r2SCAN meta-GGA gives ordered Sr0.75Ca0.25O (P-43m) an effective mass of electrons of 0.42 m_0.
DFT-LDA predicts that CdBi2PbO6 (R3) has an orientationally averaged effective hole mass (harmonic average) of 2.743 m_0.
MACE-MPA-0 (machine-learned potential) predicts that Rb3SeO4H (P-43m) has a polycrystalline longitudinal elastic wave velocity v_l of 3.820 km s⁻¹, a transverse acoustic velocity v_T in polycrystalline form of 2.029 km s⁻¹ and a θ_D from the mean sound velocity of 239.1 K.
r2SCAN-L predicts that Hf2GeN (P63/mmc) has an electronic density of states near the Fermi level (within about 0.2 eV) of 0.355 states/eV per atom.
DFT (PBEsol) gives CaYSb (P4/nmm) a bulk modulus B of 48 GPa.
r2SCAN meta-GGA predicts that K3HCl2 (P-3m1) (+1.5% strain applied along the [11-20] axis) has a min. optical phonon freq. at Γ (imag. as negative) of 67.15 1/cm, a mean clamped-ion dielectric constant of 2.337 and a static refractive index n(0) averaged over directions of 1.529.
HSEsol+SOC gives YNbO4 (P2/c) a calculated bandgap of 5.02 eV. As measured, YNbO4 (monoclinic fergusonite, C2/c) has a band gap of 4.56 eV (powder, 300 K, diffuse reflectance).
r2SCAN meta-GGA gives TiWMo2Si8 (P4/mmm) a ρ(300 K) of 22.4 μΩ cm.
r2SCAN meta-GGA gives RbIF6 (R-3) an effective mass of electrons of 2.59 m_0.
PBEsol+DMFT gives Ni2PdS4 (Cmmm) a maximum long-time d-shell magnetic moment in the paramagnetic phase of 0.286 μB, a largest equal-time local magnetic moment of any d shell of 1.123 μB and a quasiparticle mass renormalisation of 1.541.
DFT (PBEsol) predicts that monoclinic BaBiO3 (C2/m) (biaxially strained by +1% in the (001) plane) (remark: without LO-TO splitting) has a top zone-centre optical mode of 469 1/cm. Experimentally, unstrained BaBiO3 (breathing-distorted perovskite, C2/m) has a highest zone-centre phonon of 565 cm⁻¹ (Raman scattering).
HSE12s+SOC gives HfV2CN2 (I4mm) a V/N of 9.8 A^3/atom.
MEAM (force field) gives AlN (F-43m) (+3% biaxial strain in the (001) plane, other dimensions held) a strain energy per atom of 26.81 meV/atom and an average of the two in-plane principal stresses (tension taken as positive) of 12.78 GPa.
MN12-SX predicts that BeOsGe (I4mm) (in the BeOsSi lattice) has a calculated direct band gap of 2.259 eV.
DFT-LDA gives 4H-ZnS (P63mc) (-1% uniaxial strain along [11-20]) a strain energy per atom of 0.595 meV/atom and a σ (uniaxial, tension positive) of -1.026 GPa.
r2SCAN meta-GGA predicts that MgY2Ag (Fm-3m) has an elastic stiffness coefficient c44 of 32.74 GPa, a Poisson's ratio from the Hill-averaged bulk and shear moduli of 0.318, a polycrystalline longitudinal elastic wave velocity v_l of 4.122 km s⁻¹, a transverse acoustic velocity v_T in polycrystalline form of 2.129 km s⁻¹ and a θ_D from the mean sound velocity of 240.8 K.
LDA+SOC predicts that KLuPo2 (P63/mmc) (remark: doubtful: it includes the strain energy of another functional's geometry) has a heat of formation of -0.93 eV/atom.
r2SCAN meta-GGA gives RaTe3 (P-421m) an elastic stiffness coefficient c44 of 19.10 GPa, a Poisson's ratio from the Hill-averaged bulk and shear moduli of 0.230, a polycrystalline longitudinal elastic wave velocity v_l of 2.641 km s⁻¹, a transverse acoustic velocity v_T in polycrystalline form of 1.564 km s⁻¹ and a θ_D from the mean sound velocity of 153.2 K.
PET-OMAD-S (machine-learned potential) gives Na2CdPbS2Se2 (Fmm2) a min. optical phonon freq. at Γ (imag. as negative) of 33.60 1/cm.
rVV10 predicts that YLuZnIn (I4/mmm) (remark: doubtful: it includes the strain energy of another functional's geometry) has an alloy formation enthalpy from the P4/mmm parent compounds Y2ZnIn and Lu2ZnIn of 0.408 meV/atom.
LDA (VWN) gives ZrSiC2 (P3m1) (7.5 GPa) a calculated direct band gap of 0.737 eV.
PBEsol+SOC gives CuPt3 (P4/mmm) (remark: doubtful) an electronic density of states near the Fermi level (within about 0.2 eV) of 1.295 states/eV per atom and a mean magnitude of the group velocity on the Fermi surface of 3.137 10⁵ m/s.
SevenNet-0 (machine-learned potential) gives In3Al2P4Sb (Imm2) (+0.8% strain applied along the [100] axis) a min. optical phonon freq. at Γ (imag. as negative) of 44.75 1/cm.
DFT (PBEsol) predicts that Nb4WCr (P4/mmm) has a min. optical phonon freq. at Γ (imag. as negative) of 53.73 1/cm.
r2SCAN meta-GGA gives Sr2Lu2Cu2Se3S3 (Cm) (+3% uniaxial strain along [010], other dimensions held) (remark: without LO-TO splitting) a top zone-centre optical mode of 283 1/cm.
HSE06 hybrid DFT predicts that Na2Pd3O4 (Immm) has a length of lattice vector a of 3.041 Å, a cell length b of 5.443 Å, a unit-cell edge length c of 13.27 Å, a mass density of 6.489 g/cm3, a mean NN distance of 2.102 Å and a minimum first-shell distance around Na of 2.352 Å. Experiment gives it a density of 6.49 g/cm³ (orthorhombic, X-ray density, X-ray diffraction).
DFT (PBEsol) gives Sb2S5 (C2/c) a heat of formation of 0.07 eV/atom.
HSE06 hybrid DFT gives Y4ZrScZn6 (C2/m) a calculated bandgap of 0.00 eV.
DFT-LDA predicts that VRu2Si (P4/mmm) (remark: without LO-TO splitting) has a top zone-centre optical mode of 401 1/cm.
HSE06 hybrid DFT predicts that La3SbBiAs (C2/c) (1 GPa) has a V/N of 33.0 A^3/atom.
MACE-MPA-0 (machine-learned potential) predicts that Sn3SiGe4 (Amm2) (+0.5% biaxial strain in the (100) plane) has a V/N of 27.4 A^3/atom.
DFT-LDA predicts that Nb4TeS (Imma) (remark: doubtful: it includes the strain energy of another functional's geometry) has a heat of formation of -0.54 eV/atom.